{"compound": "rutile-type CrO2", "measured": "saturation magnetisation 0.647 T (298 K)", "method": "PBE", "maximum on-site magnetic moment [μ_B]": 1.75, "magnetic polarization J [T]": 0.81, "Fermi-level spin polarization magnitude [%]": 100, "energy gain of the FM state over the most stable alternative spin configuration [meV per magnetic atom]": 48}
{"compound": "C14 Be2Cr", "method": "PBE", "maximum on-site magnetic moment [μ_B]": 1.58, "magnetic polarization J [T]": 0.00, "energy gain of the FM state over the most stable alternative spin configuration [meV per magnetic atom]": -33}
{"compound": "U2Ni5O12", "space_group": "R-3", "method": "r2SCAN+rVV10", "maximum on-site magnetic moment [μ_B]": 1.52, "magnetic polarization J [T]": 0.45, "Fermi-level spin polarization magnitude [%]": 100, "energy gain of the FM state over the most stable alternative spin configuration [meV per magnetic atom]": 6}
{"compound": "Cr3F7", "space_group": "P-1", "method": "r2SCAN+U", "maximum on-site magnetic moment [μ_B]": 2.92, "magnetic polarization J [T]": 0.00, "energy gain of the FM state over the most stable alternative spin configuration [meV per magnetic atom]": -78}
{"compound": "Rh2Ni", "space_group": "Immm", "method": "r²SCAN", "maximum on-site magnetic moment [μ_B]": 0.82, "magnetic polarization J [T]": 0.51, "Fermi-level spin polarization magnitude [%]": 21, "energy gain of the FM state over the most stable alternative spin configuration [meV per magnetic atom]": 6}
{"compound": "CoCu2O3", "space_group": "C2/m", "method": "r2SCAN+U", "maximum on-site magnetic moment [μ_B]": 2.53, "magnetic polarization J [T]": 0.00, "energy gain of the FM state over the most stable alternative spin configuration [meV per magnetic atom]": -97}
{"compound": "MoLiO2", "space_group": "I4_1/amd", "method": "r2SCAN+U", "maximum on-site magnetic moment [μ_B]": 1.66, "magnetic polarization J [T]": 0.00, "energy gain of the FM state over the most stable alternative spin configuration [meV per magnetic atom]": -235}
{"compound": "Cs4HgCrCl8", "space_group": "C2/m", "method": "r2SCAN+U", "remark": "the magnetic order is undecided", "maximum on-site magnetic moment [μ_B]": 3.40, "magnetic polarization J [T]": 0.10, "energy gain of the FM state over the most stable alternative spin configuration [meV per magnetic atom]": 0.0}
{"compound": "VFeO4", "space_group": "I4_1md", "measured": "VFeO4 (P-1): ordered moment 4.51 μB (for Fe, the largest of three sites, along the ellipse's major axis, at 2 K, by neutron diffraction)", "method": "r2SCAN+rVV10", "maximum on-site magnetic moment [μ_B]": 3.73, "magnetic polarization J [T]": 0.00, "energy gain of the FM state over the most stable alternative spin configuration [meV per magnetic atom]": -118}
{"compound": "Mn3Ba2P2O2", "space_group": "I4/mmm", "method": "r2SCAN+rVV10", "maximum on-site magnetic moment [μ_B]": 3.84, "magnetic polarization J [T]": 0.00, "Fermi-level spin polarization magnitude [%]": 0.0, "energy gain of the FM state over the most stable alternative spin configuration [meV per magnetic atom]": -342}
{"compound": "NaCu3Co4O12", "space_group": "Im-3", "method": "r²SCAN", "maximum on-site magnetic moment [μ_B]": 0.30, "magnetic polarization J [T]": 0.13, "Fermi-level spin polarization magnitude [%]": 100, "energy gain of the FM state over the most stable alternative spin configuration [meV per magnetic atom]": 30}
{"compound": "NiPd3", "space_group": "Pnma", "method": "r²SCAN", "maximum on-site magnetic moment [μ_B]": 1.19, "magnetic polarization J [T]": 0.40, "Fermi-level spin polarization magnitude [%]": 69, "energy gain of the FM state over the most stable alternative spin configuration [meV per magnetic atom]": 24}
{"compound": "AlFeRh2", "space_group": "Fm-3m", "method": "r²SCAN", "maximum on-site magnetic moment [μ_B]": 3.44, "magnetic polarization J [T]": 0.99, "Fermi-level spin polarization magnitude [%]": 77, "energy gain of the FM state over the most stable alternative spin configuration [meV per magnetic atom]": 117.6}
{"compound": "MnLi2N2H2", "space_group": "Ibam", "method": "r²SCAN", "maximum on-site magnetic moment [μ_B]": 3.68, "magnetic polarization J [T]": 0.00, "energy gain of the FM state over the most stable alternative spin configuration [meV per magnetic atom]": -511}
{"compound": "Ca2NiF7", "space_group": "C2/m", "method": "r2SCAN+U", "maximum on-site magnetic moment [μ_B]": 0.89, "magnetic polarization J [T]": 0.00, "energy gain of the FM state over the most stable alternative spin configuration [meV per magnetic atom]": -82.1}
{"compound": "CsAlVF6", "space_group": "Imma", "method": "PBE", "maximum on-site magnetic moment [μ_B]": 2.24, "magnetic polarization J [T]": 0.25, "energy gain of the FM state over the most stable alternative spin configuration [meV per magnetic atom]": 0.0}